Simulation summary

Cs<sub>2</sub>RbRhF<sub>6</sub> (R-3, No. 148), +0.75% shear deformation between [11-20] and [0001]
functional: GGA-PBEsol
E(ε) − E(0): 0.064 meV/atom
shear stress: 0.167 GPa

CaInAl (P-62m)
functional: PET-OMat-S (machine-learned potential)
remark: without LO-TO splitting
maximum zone-center phonon frequency (no LO-TO splitting): 243 cm-1

Ba<sub>2</sub>CuSeO<sub>6</sub> (Fm-3m, No. 225)
functional: r²SCAN
mean atomic volume: 13 Å^3/atom

Lu2Y2GaN5 (R-3m)
functional: optB88-vdW
remark: doubtful: the cell isn't fully relaxed
directionally averaged hole effective mass (harmonic mean): 0.501 m₀

YAlV<sub>2</sub>O<sub>8</sub> (I-4, No. 82)
functional: r²SCAN
formation energy per atom: -2.9 eV per atom

Mn<sub>4</sub>Pd<sub>3</sub>Cu (P4/mmm, No. 123)
functional: GGA-PBEsol
remark: not the ground state
largest atomic spin magnetic moment: 3.950 μB

MgCdSSe (Pmm2, No. 25), biaxially strained by +0.8% in the (010) plane
functional: TPSS
theoretical electronic band gap: 1.9 eV

Zn2SeTe (R3m)
functional: rVV10
remark: without LO-TO splitting
maximum zone-center phonon frequency (no LO-TO splitting): 214 cm-1

AlSiCN (P3m1), -1.6% uniaxial strain along [11-20]
functional: DFT-LDA
mean atomic volume: 10 Å^3/atom

Mg<sub>2</sub>PbS<sub>3</sub> (P-3m1, No. 164), biaxially strained by -1% in the (0001) plane
functional: r²SCAN
out-of-plane strain normal to (0001): 0.666 %

Zr<sub>2</sub>Si<sub>3</sub> (Fdd2, No. 43)
functional: PET-OMAD-S (machine-learned potential)
bulk modulus K: 130 GPa

AgYO2 (P63/mmc)
functional: HSE
theoretical direct band gap: 3.193 eV

rubidium dibromoiodide (R-3m, No. 166)
functional: r²SCAN
formation energy per atom: -1.2 eV per atom

Ba<sub>2</sub>Al<sub>2</sub>O<sub>5</sub> (C2/m, No. 12)
functional: SevenNet-l3i5 (machine-learned potential)
mean atomic volume: 15 Å^3/atom

Sn<sub>2</sub>Te<sub>3</sub> (P-3m1, No. 164)
functional: rVV10
remark: without LO-TO splitting
maximum zone-center phonon frequency (no LO-TO splitting): 149 cm-1

RhIn<sub>2</sub> (Fm-3m, No. 225)
functional: BEEF-vdW
density of states within about 0.2 eV of the Fermi energy: 0.552 states/eV per atom
average electron speed at the Fermi level: 8.022 10⁵ m/s
G<sub>H</sub>: 26.40 GPa
polycrystalline Young's modulus (Hill): 71.61 GPa
C11: 117.8 GPa
C12: 65.66 GPa

MgCdO<sub>2</sub> (R3m, No. 160), biaxially strained by +2.4% in the (0001) plane
functional: DFT-LDA
theoretical direct band gap: 0.718 eV

Ba2MgIn3 (Cm), +1.5% biaxial strain in the (001) plane
functional: r²SCAN
lowest q = 0 optical phonon frequency ν<sub>opt</sub> (minus sign if imaginary): 55.82 cm-1

GaAlIn₃BAs₆ (Cm, no. 8)
functional: PET-OMat-S+D3(BJ) (machine-learned potential)
mean atomic volume: 24 Å^3/atom

AuGeP (P3m1, No. 156)
functional: HSE
C13: 83.03 GPa
C33: 146.8 GPa
C44: 16.44 GPa
isotropic Poisson ratio (VRH): 0.393
v<sub>L</sub> (polycrystal): 3.761 km s⁻¹
transverse sound velocity v<sub>t</sub> of the polycrystalline aggregate: 1.579 km s⁻¹

niobium monosulfide (I4<sub>1</sub>md, No. 109)
functional: PET-MAD-S 1.6 (machine-learned potential)
mean atomic volume: 16 Å^3/atom
lab value: NbS (P-6m2): volume 15.55 Å³/atom (diffraction)

Zr<sub>4</sub>CSb<sub>2</sub>P (P-3m1, No. 164)
functional: PET-OMat-S (machine-learned potential)
remark: without LO-TO splitting
maximum zone-center phonon frequency (no LO-TO splitting): 443 cm-1

WSn<sub>2</sub>S<sub>5</sub>Te (P3m1, No. 156)
functional: r²SCAN+D3(BJ)
density of states within about 0.2 eV of the Fermi energy: 0.179 states/eV per atom

InAlMo<sub>2</sub>O<sub>8</sub> (P-3m1, No. 164)
functional: GGA-PBEsol
mean atomic volume: 16 Å^3/atom